formula & space group & case & theory & V/N [Å³ per atom] & measured \\
\hline
Li4CoN2 & Pmm2 & - & r2SCAN & 11.9 & - \\
CsScSe$_2$ & R$\bar{3}$m & - & PBE & 29.7 & - \\
V$_2$Os$_5$AlB$_2$ & P4/mbm & - & PBE & 12.5 & - \\
Y$_2$PtGe$_3$ & P6/mmm & - & r2SCAN+rVV10 & 20.4 & - \\
K$_9$Mn$_2$As$_2$F$_7$ & I4/mmm & - & r2SCAN & 21.4 & - \\
Co2IrGa2 & P4/mmm & - & LDA & 11.9 & - \\
PbGeTe$_2$ & R3m & - & r2SCAN & 31.3 & - \\
PdPtCuZn & I4/mmm & - & r2SCAN+rVV10 & 13.4 & - \\
Ag2PdCl6 & C2/m & - & r2SCAN & 24.1 & - \\
BeCo$_2$O$_4$ & Fd$\bar{3}$m & - & r2SCAN+U & 8.1 & - \\
TaPt$_3$ & Pm$\bar{3}$m & - & PBE & 16.0 & TaPt3 (Pmmn): volume 15.39 Å³/atom (diffraction) \\
cesium thiocyanate & Cm & - & r2SCAN & 27.6 & CsSCN (Pnma): volume 26.31 Å³/atom (diffraction) \\
Sr$_5$(BO$_3$)$_3$Cl & C222$_1$ & - & r2SCAN & 14.7 & volume 14.64 Å³/atom (diffraction) \\
Zr$_3$N$_3$TeF & Cmcm & - & r2SCAN & 16.1 & - \\
Rb$_2$Ni$_3$Se$_4$ & Fddd & - & HSE06 & 25.6 & - \\
Co$_2$RhPt$_2$ & P4/m & - & r2SCAN & 13.5 & - \\
Na$_2$Sn$_3$Br$_8$ & P$\bar{4}$m2 & - & r2SCAN+rVV10 & 32.1 & - \\
Pt$_5$Sn & Cmmm & - & PBE & 16.4 & - \\
SbCl5 & C2/c & - & r2SCAN+D4 & 30.4 & SbCl5 (P63/mmc): volume 31.50 Å³/atom (diffraction) \\
Ta$_2$MoB$_2$ & Cmmm & spin-restricted & PBE & 12.3 & - \\
Sr2FeRuO6 & I4/m & - & r2SCAN+U & 12.1 & - \\
KNi$_2$AsO$_6$ & P312 & - & r2SCAN+U & 13.3 & - \\
Se$_2$S$_{10}$ & Pnnm & - & r2SCAN+rVV10 & 26.4 & - \\
CoIBr & Cc & - & r2SCAN+U & 35.2 & - \\